First-principles data

CsInSiO4 in Imm2 was studied in r²SCAN+rVV10, where its m_e* equals 0.49 mₑ.
Ir2ZnB2 in I4/mmm was studied in GGA-PBE, where its density equals 13.82 g/cm³, its signed distance to the hull of all other phases (positive above) equals -67 meV/atom, its cohesive energy E_c equals 5.96 eV/atom and its total DOS at the Fermi energy equals 0.15 per eV per atom.
The (110) surface plane of niobium metal in Im-3m was studied in GGA-PBE, where its work function equals 4.5 eV. In experiments on it, the work function is 4.63 eV ((110) face).
HfSiS in P4/nmm was studied in r²SCAN, where its E_form equals -1.3 eV/atom.